Task: estimate the TPSS result for orthorhombic AsHf4PSc2 (space group Amm2) (1/1 superlattice).
Answer: computed band gap 0.00 eV

Task: estimate the MACE-MPA-0 (machine-learned potential) result for tetragonal LiMg2Y (space group P4/mmm) (1/1 superlattice).
Answer: bulk modulus 32 GPa

Task: estimate the r²SCAN+D3(BJ) result for monoclinic Se4SnTi (space group C2/m).
Answer: volume 24.2 Å³ per atom

Q: What does DFT-r2SCAN give for Nb2Pd3Pt3 (space group Pmmn) (2 + 2 superlattice)?
A: The density of states within about 0.4 eV of the Fermi level is 0.486 states/eV per atom.

Q: What does DFT-r2SCAN give for tetragonal CoFe4MnNi2Pt4 (space group P4mm) (1/1 superlattice)?
A: The volume is 13.2 Å³ per atom.

Q: What does DFT-r2SCAN give for Na2SrSeS (space group P3m1) (3 + 3 superlattice)?
A: The formation energy is -1.71 eV per atom.

Task: estimate the PET-MAD-S 1.6 (machine-learned potential) result for hexagonal gallium mononitride.
Answer: volume 11.4 Å³ per atom
In experiments on it, the volume is 11.52 Å³/atom (diffraction).

Task: estimate the PET-MAD-S 1.6 (machine-learned potential) result for hexagonal GaMgTi (space group P6_3/mmc).
Answer: elastic constant C44 63.15 GPa, highest zone-centre vibration of the computed cell 342.8 cm⁻¹, Poisson's ratio (Hill average) 0.233, longitudinal speed of sound in a polycrystal 5.886 km/s, transverse speed of sound in a polycrystal 3.473 km/s and elastic Debye temperature 444.8 K